Simulation summary

| compound | symmetry | case | theory | remark | result | observed |
|---|---|---|---|---|---|---|
| Ga$_2$S$_2$Te | I4$_1$md | iodine-on-tellurium substitution, site fraction 1/6 | DFT (r2SCAN) | - | cell length c 10.12 angstrom; average bond length at the dopant site (2 nearest neighbors) 2.667 angstrom; relative change in volume per atom 1.767 % | - |
| Al$_8$Au$_4$Ca | I4/mmm | - | DFT (r2SCAN) | doubtful | cell length c 5.619 angstrom | - |
| Au$_2$CuPbTe$_4$ | Fmm2 | - | DFT (r2SCAN) | - | cell length c 12.54 angstrom; D$_{calc}$ 7.834 g/cc; avg. NN distance r$_{NN}$ 2.642 angstrom; mean bond length at the Pb site for 4-fold coordination 2.958 angstrom | - |
| W2TiMoSi4 | Pmm2 | In substituting for Si (next to 4 Mo, 6 Si and 2 W), 1 in 16 | DFT (r2SCAN) | doubtful | cell length c 10.07 angstrom | - |
| vanadyl molybdate | P4/n | - | r²SCAN+rVV10 | doubtful | cell length c 4.148 angstrom | a = 6.608, c = 4.265 Å (diffraction) |
| silver(II) sulphate | I-4 | selenium-on-oxygen substitution, site fraction 1/16 | DFT (r2SCAN) | - | cell length c 5.249 angstrom; avg. dopant–NN distance 2.295 angstrom; relative change in volume per atom 12.43 % | - |
| Na2TaBiO6 | R3 | Cd substituting for Na (site 2 of 2), 1 in 8 | DFT (r2SCAN) | doubtful | cell length c 13.99 angstrom; average bond length at the dopant site (3 nearest neighbors) 2.220 angstrom | - |
| SrCaZn2Sn2 | C2/m | - | DFT (PBEsol) | doubtful | cell length c 8.233 angstrom | - |
| Hf6TiN7 | R-3m | Zr substituting for Hf (site 1 of 3), 16.7% Zr | DFT (r2SCAN) | doubtful | cell length c 54.46 angstrom | - |
| Co$_3$FeIr$_4$ | C2/m | ruthenium-on-iridium substitution, site fraction 1/16 | DFT (r2SCAN) | doubtful: the cells may be in different spin or electronic states, so their differences needn't come from the stated change | cell length c 7.709 angstrom; relative change in volume per atom -0.989 % | - |
| AlGa$_4$Y | Pmma | cadmium-on-aluminum substitution, site fraction 1/4 | DFT (r2SCAN) | - | cell length c 8.873 angstrom; average bond length at the dopant site (12 nearest neighbors) 2.998 angstrom; relative change in volume per atom 1.574 % | - |
| Sc2C | P-3m1 | Fe substituting for Sc, 1 in 18 | DFT (r2SCAN) | doubtful | cell length c 5.586 angstrom; average bond length at the dopant site (3 nearest neighbors) 2.068 angstrom | - |
| NaHF2 | R-3m | - | DFT (r2SCAN) | - | cell length c 13.74 angstrom | a = 3.468, c = 13.76 Å (298 K, X-ray powder diffraction with a tungsten internal standard) |
| Cl$_4$HgTi$_2$ | C2/m | bromine-on-chlorine substitution (site 2 of 2), Br doping level: 6.25% | r²SCAN+D3(BJ) | - | cell length c 5.859 angstrom; average bond length at the dopant site (3 nearest neighbors) 2.653 angstrom; relative change in volume per atom 1.857 % | - |
| dimagnesium silicate | P-3m1 | bismuth-on-magnesium substitution (site 2 of 2), site fraction 1/12 | hybrid DFT (HSE06) | - | cell length c 4.851 angstrom; average bond length at the dopant site (6 nearest neighbors) 2.425 angstrom; relative change in volume per atom 6.896 % | - |
| Bi$_2$Cl$_2$STe | P3m1 | antimony-on-tellurium substitution, Sb doping level: 25% | r²SCAN+D3(BJ) | doubtful: the k-mesh, or the interpolation on it, may be too coarse | cell length c 12.54 angstrom; average bond length at the dopant site (3 nearest neighbors) 3.060 angstrom; relative change in volume per atom -0.498 % | - |
| alpha-plumbous oxide | - | - | r²SCAN+D3(BJ) | doubtful | cell length c 5.032 angstrom | a = 3.974, c = 5.022 Å (295 K, diffraction) |
| Cu5AuSn2 | Amm2 | As substituting for Sn (site 2 of 2), 25% As | DFT (r2SCAN) | doubtful | cell length c 9.677 angstrom | - |
| hafnium(IV) selenide | R-3m | - | r²SCAN+D3(BJ) | doubtful | cell length c 19.02 angstrom | - |
| beta-Ge3N4 | P63/m | Ag substituting for Ge, 16.7% Ag | DFT (r2SCAN) | - | cell length c 3.090 angstrom; average bond length at the dopant site (4 nearest neighbors) 2.069 angstrom; relative change in volume per atom 0.779 % | - |
| F$_7$K$_3$Ni$_2$ | I4/mmm | selenium-on-fluorine substitution (site 3 of 3), site fraction 1/14 | DFT (r2SCAN) | not the ground state | cell length c 21.25 angstrom; average bond length at the dopant site (2 nearest neighbors) 2.276 angstrom; relative change in volume per atom 8.585 % | - |
| RbNa2Bi | Pmmn | - | hybrid DFT (HSE06) | doubtful: two programs disagree under PBEsol | cell length c 7.731 angstrom | - |
| Li$_2$MgS$_4$Si | I-42m | - | DFT (PBEsol) | doubtful | cell length c 10.92 angstrom | - |
| copper monoxide | P4$_2$/mmc | palladium-on-copper substitution, Pd doping level: 25% | DFT (r2SCAN) | - | cell length c 5.175 angstrom; average bond length at the dopant site (4 nearest neighbors) 2.032 angstrom; relative change in volume per atom 4.116 % | - |
| Al$_5$InP$_2$Sb$_4$ | Cm | gallium-on-aluminum substitution (site 2 of 5), Ga doping level: 20% | hybrid DFT (HSE06) | doubtful | cell length c 8.501 angstrom; relative change in volume per atom 0.060 % | - |
| B$_2$BaO$_7$Sb$_2$ | R32 | zinc-on-boron substitution, site fraction 1/6 | DFT (r2SCAN) | - | cell length c 22.57 angstrom; average bond length at the dopant site (4 nearest neighbors) 1.927 angstrom; relative change in volume per atom 2.519 % | - |
| GeS2 | P42/nmc | Be substituting for Ge, 1 in 8 | r²SCAN+D3(BJ) | doubtful | cell length c 11.04 angstrom | - |
| TiIr2Al | I4/mmm | Ag substituting for Ir, 1 in 16 | DFT (r2SCAN) | doubtful | cell length c 6.785 angstrom | - |
| Sb$_4$Te$_3$ | R-3m | selenium-on-tellurium substitution (3-fold site), site fraction 1/12 | DFT (r2SCAN) | doubtful | cell length c 43.44 angstrom | - |
| ReSTe | I-4m2 | platinum-on-rhenium substitution, site fraction 1/8 | DFT (r2SCAN) | - | cell length c 10.33 angstrom; average bond length at the dopant site (3 nearest neighbors) 2.441 angstrom; relative change in volume per atom 3.673 % | - |
| famatinite-type AsCu$_3$Se$_4$ | - | antimony-on-copper substitution (site 2 of 2), site fraction 1/12 | DFT (r2SCAN) | - | cell length c 11.61 angstrom; average bond length at the dopant site (4 nearest neighbors) 2.736 angstrom; relative change in volume per atom 3.003 % | - |
| Ba3SrTaNbO9 | P3m1 | - | DFT (r2SCAN) | doubtful: two programs disagree under PBEsol | cell length c 7.618 angstrom | - |